Computed values

We ran r²SCAN on γ-GaSe in No. 160 and found that its theoretical electronic band gap is 1.51 eV. Experiment gives it a band gap of 2.0 eV.
When NiPtCo2 in No. 139 (biaxially strained by -1% in the (100) plane) is calculated with HSE06, the theoretical electronic band gap is 0.00 eV.
We ran GW (G0W0 from r2SCAN) on Sc2Sr2O5 in No. 12 (pressurized to 10 GPa) and found that its theoretical electronic band gap is 5.14 eV.
We ran PBEsol on WLaN3 in No. 6 and found that its theoretical electronic band gap is 0.00 eV. Measurements on WLaN3 (R3c) find a band gap of 1.2 eV (powder).
We ran AM05 on CoYLa in No. 71 (pressurized to 8 GPa) and found that its theoretical electronic band gap is 0.00 eV.
We ran HSE06 on In2Au in No. 140 and found that its theoretical electronic band gap is 0.00 eV. In the lab, In2Au (Fm-3m) shows a band gap of 0 eV (a metal, no gap).
When MnMgC2O6 in No. 148 (biaxially strained by -0.5% in the (10-10) plane) is calculated with HSE06, the theoretical electronic band gap is 5.51 eV.
When ordered Hg0.25Zn0.75S0.75Te0.25 in No. 156 is calculated with PBEsol+D3(BJ), the theoretical electronic band gap is 0.00 eV.